Calculated properties

r2SCAN meta-GGA gives NaAlGe2O6 (R3) a total magnetic moment per atom of 0.0 Bohr magnetons per atom. r2SCAN meta-GGA gives La2CuGaO6 (I4/m) a calculated density of 7.21 g/cm^3 and a cohesive energy of 5.74 eV per atom. r2SCAN meta-GGA predicts that Rb5Co2S6 (rubidium cobalt sulfide) (No. 12) has a maximum magnetic moment on an individual atom of 2.64 μ_B, a μ_0M_s of 0.00 T and an energy by which FM order is favored over the best competing order of -18 meV per magnetic atom. r2SCAN+rVV10 gives LiOsWO6 (lithium osmium tungsten oxide) (No. 60) a total magnetic moment per atom of 0.0 Bohr magnetons per atom. r2SCAN+U+rVV10 predicts that Li5V2Mo3O10 (lithium vanadium molybdenum oxide) (No. 1) has a calculated density of 5.09 g/cm^3 and a decomposition energy (negative if stable) of 25 meV per atom. Experimentally, KN3 (I4/mcm) has a density of 2.038 g/cm³. r2SCAN meta-GGA gives KN3 (C2/m) a calculated density of 2.02 g/cm^3, a decomposition energy (negative if stable) of 23 meV per atom and a cohesive energy of 3.97 eV per atom. r2SCAN meta-GGA gives Gd2CTe (P63/mmc) a calculated density of 8.12 g/cm^3, a decomposition energy (negative if stable) of -13 meV per atom, a cohesive energy of 5.48 eV per atom and a DOS at E_F of 0.13 per eV per atom. r2SCAN meta-GGA gives Li2CdGe (lithium cadmium germanide) (No. 216) a G of 34 GPa and an E-modulus of 82 GPa. r2SCAN meta-GGA gives TmMn2Ge (thulium manganese germanide) (No. 63) an enthalpy of formation of -0.5 eV per atom. PBEsol+DMFT at 600 K with a fixed double counting predicts that Mn5Co3Sb4 (P-43m) (double counting: fixed, kelvin: 600) has a magnetic-ion share of the DMFT DOS at the gap edge where that share is smaller (0 if gapless or if a wide band sets the gap) of 0.0 %. r2SCAN meta-GGA predicts that sodium peroxide (No. 71) has a G of 28 GPa and an E-modulus of 71 GPa. r2SCAN meta-GGA gives V5O3 (I4/mmm) an enthalpy of formation of -1.6 eV per atom. r2SCAN+U gives double perovskite MnSr2TeO6 (No. 14) a maximum magnetic moment on an individual atom of 4.19 μ_B, a μ_0M_s of 0.00 T and an energy by which FM order is favored over the best competing order of -28 meV per magnetic atom. r2SCAN+rVV10 predicts that BaMnBiF (barium manganese bismuth fluoride) (No. 129) has an enthalpy of formation of -2.0 eV per atom. r2SCAN meta-GGA gives CsNiC2N2 (No. 12) (remark: the magnetic order is undecided) a total magnetic moment per atom of 0.2 Bohr magnetons per atom. r2SCAN meta-GGA predicts that USc2P (P21/c) has a maximum magnetic moment on an individual atom of 2.47 μ_B, a μ_0M_s of 0.00 T, an absolute DOS spin polarization at E_F of 0.0 % and an energy by which FM order is favored over the best competing order of -46 meV per magnetic atom. HSE06 hybrid DFT gives RbAcS2 (rubidium actinium sulfide) (No. 186) a V/N of 33 Å^3/atom. HSE06 hybrid DFT predicts that Pb2PdI6 (lead palladium iodide) (No. 14) has a calculated band gap of 1.7 eV. r2SCAN meta-GGA predicts that the Zr-Pb compound Zr3Pb (No. 223) has a calculated density of 8.70 g/cm^3, a decomposition energy (negative if stable) of 10 meV per atom, a cohesive energy of 5.21 eV per atom and a DOS at E_F of 0.96 per eV per atom. r2SCAN meta-GGA gives RaWO4 (I41/a) a calculated density of 7.29 g/cm^3, a decomposition energy (negative if stable) of -83 meV per atom and a cohesive energy of 6.29 eV per atom. DFT (PBE) gives URbTeSe (No. 166) a calculated density of 6.35 g/cm^3, a decomposition energy (negative if stable) of 15 meV per atom, a cohesive energy of 4.05 eV per atom and a DOS at E_F of 0.97 per eV per atom. r2SCAN meta-GGA gives Mn2FeCo2 (I4/mmm) a calculated density of 7.81 g/cm^3, a cohesive energy of 4.32 eV per atom and a DOS at E_F of 0.18 per eV per atom. HSE06 hybrid DFT gives Mg2SbN3 (Cm) a calculated min. direct gap of 1.86 eV. Experimentally, KNb3O8 (Cmcm) has a volume of 14.91 Å³/atom (diffraction). DFT (PBEsol) predicts that KNb3O8 (Cmcm) (compare: mixture) has a PBEsol equilibrium volume of 15.02 Å^3/atom and a PBEsol formation energy of -2.670 eV per atom.